Crystal & Symmetry & System & measured & Method & Remark & Result \\
\hline
cubic BN & - & - & thermal conductivity = 6 W/(cm K), or 600 W/(m K) (cubic, polycrystal) & PET-OMat-S+D3(BJ) (machine-learned potential) & - & direction-averaged lattice contribution to the thermal conductivity at 300 K 800.1 W/mK; κ$_{l}$,avg (300 K, no isotope scattering) 1656 W/mK \\
CuAu-ordered GaAlAs2 & P-4m2 & +1.2% biaxial strain in the (110) plane & unstrained Al0.5Ga0.5As (alloy, F-43m): thermal conductivity = 11 W/(m K) (alloy) & PET-MAD-S 1.6 (machine-learned potential) & - & direction-averaged lattice contribution to the thermal conductivity at 300 K 39.77 W/mK; lattice thermal conductivity perpendicular to the c axis at 300 K 41.49 W/mK; lattice thermal conductivity in the c direction at 300 K 36.31 W/mK; κ$_{l}$,avg (300 K, no isotope scattering) 40.53 W/mK \\
CaF2 & Fm-3m & - & thermal conductivity = 10 W/(m K) (cubic) & PET-OMat-S (machine-learned potential) & - & direction-averaged lattice contribution to the thermal conductivity at 300 K 6.915 W/mK; κ$_{l}$,avg (300 K, no isotope scattering) 6.940 W/mK \\
half-Heusler ScPdSb & F$\bar{4}$3m, no. 216 & - & - & PET-OMAD-S (machine-learned potential) & - & direction-averaged lattice contribution to the thermal conductivity at 300 K 12.66 W/mK; κ$_{l}$,avg (300 K, no isotope scattering) 12.90 W/mK \\
ScAlN2 & P3m1 & - & - & PET-MAD-S 1.6 (machine-learned potential) & - & direction-averaged lattice contribution to the thermal conductivity at 300 K 55.34 W/mK; lattice thermal conductivity perpendicular to the c axis at 300 K 66.07 W/mK; lattice thermal conductivity in the c direction at 300 K 33.88 W/mK; κ$_{l}$,avg (300 K, no isotope scattering) 55.37 W/mK \\
trigonal GaAlN$_{2}$ & P3m1, no. 156 & - & - & PET-MAD-S 1.6 (machine-learned potential) & - & direction-averaged lattice contribution to the thermal conductivity at 300 K 135.4 W/mK; lattice thermal conductivity perpendicular to the c axis at 300 K 161.9 W/mK; lattice thermal conductivity in the c direction at 300 K 82.34 W/mK; κ$_{l}$,avg (300 K, no isotope scattering) 145.2 W/mK \\
zinc blende CdTe & F$\bar{4}$3m, no. 216 & - & thermal conductivity = 7.5 W/(m K) (300 K) & GGA-PBEsol & - & direction-averaged lattice contribution to the thermal conductivity at 300 K 6.459 W/mK; κ$_{l}$,avg (300 K, no isotope scattering) 6.621 W/mK \\
zinc blende AlP & - & at 0.5 GPa & AlP (zincblende, F-43m) at ambient pressure: thermal conductivity = 90 W/(m K) (298 K) & GGA-PBEsol & - & direction-averaged lattice contribution to the thermal conductivity at 300 K 86.97 W/mK; κ$_{l}$,avg (300 K, no isotope scattering) 86.97 W/mK \\
zinc blende ZnS & - & -0.8% uniaxial strain along [111] & ZnS (cubic, F-43m): thermal conductivity = 27 W/(m K) (single crystal, undoped); unstrained ZnS (cubic, F-43m): thermal conductivity = 0.27 W/(cm K) (300 K) & PET-OMAD-S (machine-learned potential) & - & direction-averaged lattice contribution to the thermal conductivity at 300 K 44.12 W/mK; lattice thermal conductivity perpendicular to the c axis at 300 K 45.23 W/mK; lattice thermal conductivity in the c direction at 300 K 41.90 W/mK; κ$_{l}$,avg (300 K, no isotope scattering) 51.50 W/mK \\
cubic Al$_{4}$As$_{3}$P & P$\bar{4}$3m, no. 215 & - & - & PET-OMat-S (machine-learned potential) & doubtful & direction-averaged lattice contribution to the thermal conductivity at 300 K 51.16 W/mK; κ$_{l}$,avg (300 K, no isotope scattering) 51.16 W/mK \\
rock salt MgS & Fm$\bar{3}$m, no. 225 & at 15 GPa & - & PET-MAD-S 1.6 (machine-learned potential) & - & direction-averaged lattice contribution to the thermal conductivity at 300 K 58.71 W/mK; κ$_{l}$,avg (300 K, no isotope scattering) 64.50 W/mK \\
antiperovskite K$_{3}$OI & - & at 6 GPa & - & PET-OMAD-S (machine-learned potential) & - & direction-averaged lattice contribution to the thermal conductivity at 300 K 1.669 W/mK; κ$_{l}$,avg (300 K, no isotope scattering) 1.675 W/mK \\